DFT results

DFT (PBEsol) predicts that Be₂C (Fm3̄m) (under biaxial strain of -1.6% in the (001) plane) has a calculated density of 2.570 g cm⁻³, an avg. NN distance rNN of 1.847 angstrom, a shortest C–neighbor distance in the first coordination shell of 1.847 angstrom, a longest C–neighbour distance in the first coordination sphere of 1.847 angstrom and a strain perpendicular to the (001) plane of 0.119 %. When unstrained Be2C (Fm-3m) is measured, the density is 2.4 g/cm³.

DFT (PBEsol) predicts that ceria (CeO₂) (Fm3̄m) (at 4 GPa) has a lowest zone-centre optic mode frequency (negative when imaginary) of 295.9 cm^-1, an average ε∞ of 7.744, a direction-averaged n(0) of 2.783 and an optical birefringence (extraordinary minus ordinary) of 0.000. In experiments on CeO2 (Fm-3m) at ambient pressure, the refractive index is 2.18 (at 550 nm). In experiments on CeO2 (fluorite, Fm-3m) at ambient pressure, the electronic permittivity is 5.31.

DFT (PBEsol) gives NaCl-type ScP a Poisson's ratio (Voigt–Reuss–Hill average) of 0.231, a vL (polycrystal) of 7.493 km/s, a transverse wave speed cT in a polycrystalline solid of 4.432 km/s and a Debye temperature ΘD from the average sound velocity of 557.2 K.

DFT (r2SCAN) predicts that CsBiSe2 (R-3m) has a CBM effective mass of 0.20 mₑ.

DFT (r2SCAN) gives TaMo₂CN₂ (P6̄m2) an intrinsic resistivity at 300 K of 16.4 uOhm cm.

PBEsol+D3(BJ) gives Al₂BAs₃ (I4̄m2) (under biaxial strain of -0.5% in the (110) plane) a mean atomic volume of 19.3 Å3/atom.

DFT (PBE) predicts that B₂NP (P3m1) has a hole conductivity effective mass (directional harmonic mean) of 0.330 mₑ.

DFT-LDA gives ordered PbSe₀.₇₅S₀.₂₅ (Pm3̄m) (remark: doubtful: it includes the strain energy of another functional's geometry) a formation energy referenced to the Fm3̄m phases of PbSe and PbS of 9.761 meV/atom.

DFT (r2SCAN) gives L12 ScGa₃ a mean free path of electrons at 300 K of 8.086 nm.

r²SCAN+rVV10 gives TiMoN2 (Imm2) (-2.4% biaxial strain in the (001) plane) (remark: doubtful: the gap is so narrow that the bands may be crossed or inverted) a calculated Eg of 0.10 eV.

DFT (PBEsol) gives CaRh₂P₂ (I4/mmm) an average DOS within approximately ±0.2 eV of the Fermi level of 0.568 states/eV per atom, an isotropic shear modulus μ (Hill approximation) of 80.00 GPa, an aggregate Young's modulus Y (VRH) of 204.0 GPa, a stiffness matrix element C11 of 240.8 GPa, a stiffness matrix element C12 of 93.88 GPa and a stiffness matrix element C13 of 108.4 GPa.

DFT (PBEsol) predicts that CaPd₂P₂ (I4/mmm) (using the SrPd₂P₂ cell parameters) has a calculated Eg of 0.00 eV. Experiment gives unstrained CaPd2P2 (ThCr2Si2 type, I4/mmm) a band gap of 0 eV (a metal, no gap).

DFT-LDA gives Be₅Co (F4̄3m) a Poisson's ratio (Voigt–Reuss–Hill average) of 0.156, a vL (polycrystal) of 9.797 km/s, a transverse wave speed cT in a polycrystalline solid of 6.256 km/s and a Debye temperature ΘD from the average sound velocity of 1038 K.

GLLB-SC predicts that ordered Sn₀.₅Si₀.₅O₂ (I4̄) has a calculated Eg of 6.50 eV.

WC predicts that hcp Cd (P63/mmc) has an average DOS within approximately ±0.2 eV of the Fermi level of 0.225 states/eV per atom and a ⟨vF⟩ of 14.10 10⁵ m/s.

SevenNet-0 (machine-learned potential) predicts that ScTlSe2 (R-3m) has a mean atomic volume of 26.4 Å3/atom.

DFT (PBEsol) predicts that ordered Mg₀.₅Zn₀.₅Se (P3m1) has a unit cell dimension a of 4.081 angstrom, a unit-cell parameter c of 6.707 angstrom, a calculated density of 4.251 g cm⁻³, an avg. NN distance rNN of 2.472 angstrom, a shortest Mg–neighbor distance in the first coordination shell of 2.526 angstrom and a longest Mg–neighbour distance in the first coordination sphere of 2.581 angstrom.

DFT (r2SCAN) gives zinc-blende ZnO (+1.2% uniaxial deformation along [110]) a hole conductivity effective mass (directional harmonic mean) of 0.502 mₑ, a ΔE vs. the undeformed cell of 0.544 meV/atom and a uniaxial stress (tension positive) of 1.367 GPa. As measured, unstrained ZnO (wurtzite, P63mc) has a hole mass of 0.59 m_e (single value).

BLYP gives MoPt₂ (Immm) an average DOS within approximately ±0.2 eV of the Fermi level of 0.635 states/eV per atom and a ⟨vF⟩ of 5.232 10⁵ m/s.

DFT (PBEsol) gives B19 TiPt (Pmma) an average DOS within approximately ±0.2 eV of the Fermi level of 0.982 states/eV per atom, a ⟨vF⟩ of 3.421 10⁵ m/s, a Drude plasma energy ħω_p averaged over directions of 5.017 eV and an orientation-averaged ρλ product of 8.323 10⁻¹⁶ Ω m².

DFT (r2SCAN) gives fluorite CdF2 (Fm-3m) a hole conductivity effective mass (directional harmonic mean) of 2.745 mₑ.

DFT-LDA gives TaCoNiAl (P4mm) (on the lattice of TaRuNiAl) a net magnetization of 0.00 μB per atom.

DFT (PBEsol) gives Zr3CN2 (I4/mmm) an intrinsic resistivity at 300 K of 13.1 uOhm cm.

DFT (PBEsol) gives periclase (MgO) (under biaxial strain of -1.2% in the (111) plane) a mean atomic volume of 9.2 Å3/atom. When unstrained MgO (Fm-3m) is measured, the volume is 9.35 Å³/atom (300 K, diffraction).

PBE+D3(BJ) gives berndtite (SnS₂) (P3̄m1) (under biaxial strain of +0.5% in the (0001) plane) a bulk modulus K of 36 GPa. In the lab, unstrained SnS2 (P-3m1) shows a bulk modulus of 27.9 GPa.

DFT (PBEsol) predicts that Ga₂NAs (P4̄m2) (remark: without LO-TO splitting) has a highest phonon wavenumber at q = 0 (without LO–TO splitting) of 456 cm^-1.

DFT (PBEsol) gives Ag₃In (Pmm2) an average DOS within approximately ±0.2 eV of the Fermi level of 0.286 states/eV per atom, an isotropic shear modulus μ (Hill approximation) of 24.41 GPa, an aggregate Young's modulus Y (VRH) of 67.82 GPa, a Poisson's ratio (Voigt–Reuss–Hill average) of 0.389, a vL (polycrystal) of 3.631 km/s and a transverse wave speed cT in a polycrystalline solid of 1.545 km/s. Experimentally, Ag3In (alloy, P63/mmc) has a Young's modulus of 82.3 GPa (303 K, nanoindentation).

DFT (PBEsol) gives diamond-cubic Ge (at 3 GPa) a Poisson's ratio (Voigt–Reuss–Hill average) of 0.241, a vL (polycrystal) of 5.216 km/s, a transverse wave speed cT in a polycrystalline solid of 3.047 km/s and a Debye temperature ΘD from the average sound velocity of 359.5 K. In experiments on Ge (Fd-3m) at ambient pressure, the Poisson's ratio is 0.26 (296 K), the longitudinal speed of sound is 5400 m/s, or 5.4 km/s (low frequency) and the Debye temperature is 374 K. In experiments on Ge (cubic, Fd-3m) at ambient pressure, the transverse speed of sound is 3.2 km/s.

DFT (PBEsol) predicts that YTaSe₄ (P2/c) has a calculated density of 6.689 g cm⁻³, an avg. NN distance rNN of 2.566 angstrom, a unit cell dimension a of 6.478 angstrom, a cell length b of 6.868 angstrom, a unit-cell parameter c of 6.747 angstrom and an interaxial angle β in the conventional cell of 104.3 deg.

rev-vdW-DF2 gives B₂AsSb (P4̄m2) a calculated Eg of 0.82 eV.

AM05 gives diamond cubic Sn (at 2 GPa) a mean atomic volume of 33.7 Å3/atom. When Sn (Fd-3m) at ambient pressure is measured, the volume is 34.19 Å³/atom (diffraction).

DFT (PBE) gives ordered Zr₀.₇₅Ti₀.₂₅N (Pm3̄m) a mean atomic volume of 11.5 Å3/atom.